Computed values

Within PBEsol+D3, Mg3Te2Cl2 [I213] is found to have an atomic volume of 24.0 Å³/atom.
SrNaAs [F-43m] was studied in DFT-LDA, where its atomic volume equals 29.2 Å³/atom. Experimentally, SrNaAs (P-62m) has a volume of 27.04 Å³/atom (diffraction).